Simulation summary

formula & symmetry & case & method & result & observed \\
\hline
ScAlNAs & P3m1 & - & PBEsol & volume 17.8 Å³/atom & - \\
ZrNbSi & P3m1 & - & PBEsol & density of states within about 0.2 eV of the Fermi level 0.635 states/eV per atom; mean Fermi velocity 4.414 10⁵ m/s; shear modulus (Hill average) 34.30 GPa; Young's modulus (Hill average) 94.48 GPa; elastic constant C11 176.5 GPa; elastic constant C12 89.12 GPa & - \\
antifluorite Mg2Sn & Fm-3m & - & SCAN & volume 25.7 Å³/atom & volume = 25.73 Å³/atom (diffraction) \\
rocksalt BaTe & Fm-3m & [110] axis strained uniaxially by -0.75% & LDA & calculated smallest direct gap 2.110 eV & - \\